Computed values

[PBEsol] NbMoF6 (P4/mmm) (remark: doubtful: the cell isn't fully relaxed): formation energy = -2.3 eV/atom
[MS0] rhombohedral Cs3Rb2AuSbP (R3m): mean electron effective mass = 0.26 m_e
[PBEsol] B4 magnesium selenide: volume = 26 Å³/atom
[PBEsol] orthorhombic VFeRhPt (Pmmm), 3 GPa (remark: doubtful): lattice constant a = 3.673 Å, lattice constant b = 3.725 Å, lattice constant c = 3.792 Å, density = 12.96 g/cm³, mean distance to the nearest neighbour = 2.616 Å, shortest distance from V to its first shell of neighbours = 2.616 Å
[r2SCAN] orthorhombic Zr2TaVGe2 (Immm): density of states within about 0.2 eV of the Fermi level = 0.456 states/eV per atom
[r2SCAN] Ni7Li3 (C2/m): calculated band gap = 0.0 eV
[vdW-DF-cx] tetragonal Fe4CoPd3 (P4/mmm): density of states within about 0.2 eV of the Fermi level = 0.826 states/eV per atom, spin polarisation near the Fermi level = -64.50 %, largest spin moment on one atom = 2.953 μB
[SevenNet-l3i5 (machine-learned potential)] Mn7Ni3 (C2/m) (remark: not the ground state): bulk modulus = 133 GPa
[PBEsol] rhombohedral W6Ni7 (R-3m): density of states within about 0.4 eV of the Fermi level = 1.067 states/eV per atom
[PBEsol] Ag2CuSn9 (C2/m): formation energy = 0.1 eV/atom
[MS1] orthorhombic PbMg2ZnTe4 (Pmm2) (remark: doubtful): hole mass (harmonic mean over directions) = 0.514 m_e
[PBEsol] orthorhombic Mo3Co3Ru2 (Pmm2): volume = 13 Å³/atom
[revTPSS] monoclinic AlB2N3 (C2/m): calculated band gap = 3.0 eV
[HSE06] tetragonal MgScAlTe4 (I-4), uniaxial strain ∥ [110]: +1%: calculated band gap = 2.2 eV
[SevenNet-0 (machine-learned potential)] MgSnBr6 (R-3): bulk modulus = 19 GPa
[PBEsol] Ru3Ni2Al5 (P2/m), +0.75% biaxial strain in the (001) plane: calculated band gap = 0.0 eV
[LDA (VWN)] rhombohedral Mg2NiCu3 (R-3m): density of states within about 0.2 eV of the Fermi level = 0.351 states/eV per atom
[SevenNet-0 (machine-learned potential)] triclinic Mg2ZnCdO4 (P-1): shear modulus (Hill average) = 56.96 GPa, Young's modulus (Hill average) = 151.3 GPa, highest zone-centre vibration of the computed cell = 521.0 cm⁻¹, energy relative to the C2/m order = 0.378 meV/atom, Poisson's ratio (Hill average) = 0.328, longitudinal speed of sound in a polycrystal = 6.327 km/s
[vdW-DF-cx] rhombohedral In2NAs (R3m), constrained to the In2NSb lattice: calculated band gap = 0.0 eV
[r2SCAN+D3(BJ)] orthorhombic C6H18AlCl3N2 (Pnma), uniaxial strain ∥ [100]: -1%: volume = 10 Å³/atom; vs experiment: unstrained C6H18AlCl3N2 (Pnma): volume 10.38 Å³/atom (203 K, diffraction)
[PBEsol] tetragonal Ti2MnPt2CuAl2 (P-4m2) (remark: without LO-TO splitting): highest zone-center phonon frequency = 352 cm-1
[r2SCAN] Mg4NiPtS8 (C2/m), +0.8% uniaxial strain along [100]: energy relative to the unstrained cell = 0.272 meV/atom, uniaxial stress, positive in tension = 0.622 GPa
[PBEsol] orthorhombic Co5Fe3 (Cmmm) (remark: doubtful): density = 8.863 g/cm³, mean distance to the nearest neighbour = 2.398 Å, mean distance from the Co site to its 12 nearest neighbours = 2.530 Å
[rev-vdW-DF2] hexagonal Ga2TeSe (P-6m2), 0% unlike-species pairs, P-6m2 ordering: formation energy = -0.4 eV/atom